When glaserite-type K$_{3}$NaSe$_{2}$O$_{8}$ (-1.5% [1$\bar{1}$00] uniaxial strain) is calculated with MACE-MPA-0 (machine-learned potential), the volume is 16.8 Å³ per atom. Experimentally, unstrained K3NaSe2O8 (P-3m1) has a volume of 16.29 Å³/atom (diffraction).
When rhombohedral NaLa$_{2}$FeO$_{6}$ (No. 148) ((11$\bar{2}$0) in-plane biaxial strain of +2%) is calculated with vdW-DF-cx, the largest spin moment on one atom is 2.299 μB.
We ran PET-OMat-S (machine-learned potential) on ZrNbSi2 (Pmc21) and found that its volume is 16.6 Å³ per atom.
We ran revTPSS on wurtzite tin carbide and found that its formation energy is 0.68 eV per atom.
When cubic vanadium dioxide (No. 225) is calculated with DFT-PBE, the magnetic moment is 0.33 μB per atom.
When CsCl-type TiCu is calculated with DFT-PBEsol, the density is 6.577 g/cm³, the mean distance to the nearest neighbour is 2.634 Å, the lattice constant a is 3.041 Å and the mean distance from the Ti site to its 8 nearest neighbours is 2.634 Å. In the lab, TiCu (amorphous) shows a density of 6.25 g/cm³.
We ran DFT-PBE on TbNi3Ga2 (P6/mmm) and found that its volume is 15.1 Å³ per atom.
When InCu7O4 (C2/m) is calculated with HSE06+D3(BJ), the theoretical smallest direct gap is 1.342 eV.
When TaNb2TiN4 (R3m) (on the lattice of TaNb2VN4) is calculated with DFT-PBE, the density of states within about 0.2 eV of the Fermi level is 0.443 states/eV per atom.
We ran RPBE on trigonal ordered Ge$_{0.75}$Si$_{0.25}$ (No. 164) (+1.6% [0001] uniaxial strain) (remark: without LO-TO splitting) and found that its highest zone-center phonon is 366 cm⁻¹.
We ran DFT-PBEsol on LuRhCo (Imma) (+1.5% biaxial strain in the (001) plane) and found that its magnetic moment is 0.26 μB per atom.
When rhombohedral ordered Ge$_{1.5}$Si$_{1.5}$N$_{4}$ (No. 146) ([0001]–[11$\bar{2}$0] shear strain: +3%) is calculated with HSE06@PBE, the theoretical smallest direct gap is 4.669 eV.
We ran WC on CuAsF4 (Cmmm) (at 8 GPa) and found that its density of states within about 0.2 eV of the Fermi level is 0.439 states/eV per atom, its spin polarisation near the Fermi level is -61.51 % and its largest spin moment on one atom is 0.171 μB.
When Hf2W2C3 (R-3m) is calculated with DFT-PBEsol, the density of states within about 0.2 eV of the Fermi level is 0.469 states/eV per atom.
When hexagonal Cr$_{4}$GaInC$_{2}$ (No. 187) (in the Cr$_{4}$GaAlC$_{2}$ lattice) is calculated with DFT-r2SCAN, the density of states within about 0.2 eV of the Fermi level is 0.673 states/eV per atom.
We ran DFT-PBEsol on a sheet of TeMoO6 (remark: doubtful) and found that its electron affinity is 7.98 eV.
We ran DFT-PBE on hexagonal Zn$_{2}$PI (No. 187) and found that its density of states at the Fermi level is 0.185 states/eV per atom and its mean Fermi velocity is 5.332 10⁵ m/s.
We ran r2SCAN+rVV10 on La2PbHfO6 (R-3) (remark: without LO-TO splitting) and found that its highest zone-center phonon is 668 cm⁻¹.
When trigonal Nb$_{3}$Se$_{2}$Te$_{4}$ (No. 156) is calculated with PBE+D3(BJ), the volume is 23.7 Å³ per atom.
When tetragonal BST50 (No. 123) ((100) in-plane biaxial strain of +1.5%, no out-of-plane cell relaxation) is calculated with DFT-PBEsol (remark: doubtful), the hole mass (harmonic mean over directions) is 1.172 m_e.
When rhombohedral Mg$_{2}$TiGeO$_{6}$ (No. 146) ((0001) in-plane biaxial strain of +0.5%) is calculated with BLYP, the theoretical band gap is 3.10 eV.
We ran Stillinger-Weber (force field) on a sheet of MoSSe (+2% biaxial strain in its plane) and found that its energy relative to the unstrained cell is 9.067 meV/atom and its mean in-plane stress, positive in tension is 2.316 N/m.
When hcp palladium is calculated with DFT-PBE, the density of states within about 0.2 eV of the Fermi level is 2.449 states/eV per atom and the mean Fermi velocity is 2.358 10⁵ m/s.
When orthorhombic TiTaCo$_{2}$Al$_{8}$ (No. 44) ((001) in-plane biaxial strain of +1%) is calculated with DFT-PBEsol, the volume is 14.4 Å³ per atom.
When monoclinic ordered GaTe$_{0.5}$Se$_{0.5}$ (No. 8) is calculated with PBE+D3(BJ), the mean distance from the Ga site to its 4 nearest neighbours is 2.546 Å.
We ran PBE+U on BaVF5 (Pmma) and found that its magnetic moment is 0.29 μB per atom.
We ran PW91 on monoclinic NaScZn$_{4}$P$_{4}$ (No. 10) (remark: doubtful: so small a gap may close between the k-points) and found that its theoretical band gap is 0.03 eV.
When orthorhombic ordered Ta$_{0.25}$Nb$_{0.75}$N (No. 25) is calculated with PET-MAD-S 1.6 (machine-learned potential), the shear modulus (Hill average) is 219.0 GPa and the Young's modulus (Hill average) is 525.5 GPa.
When trigonal ordered HgSe$_{0.5}$Te$_{0.5}$ (No. 156) (in the Cd$_{2}$SeTe lattice) is calculated with Stillinger-Weber (force field), the elastic constant C44 is 14.61 GPa, the Poisson's ratio (Hill average) is 0.346, the longitudinal speed of sound in a polycrystal is 2.881 km/s, the transverse speed of sound in a polycrystal is 1.396 km/s and the elastic Debye temperature is 149.2 K.
When cubic tin(II) telluride (No. 225) (in the GeTe lattice) is calculated with DFT-PBE (remark: doubtful), the density of states within about 0.2 eV of the Fermi level is 0.100 states/eV per atom.
We ran DFT-PBEsol on monoclinic Ti$_{3}$VO$_{8}$ (No. 12) ((100) in-plane biaxial strain of -0.75%) and found that its largest spin moment on one atom is 0.654 μB, its energy relative to the unstrained cell is 1.123 meV/atom and its mean in-plane stress, positive in tension is -2.314 GPa.
When cubic KBa$_{4}$V$_{3}$O$_{12}$ (No. 229) is calculated with PBE+U, the largest spin moment on one atom is 0.000 μB.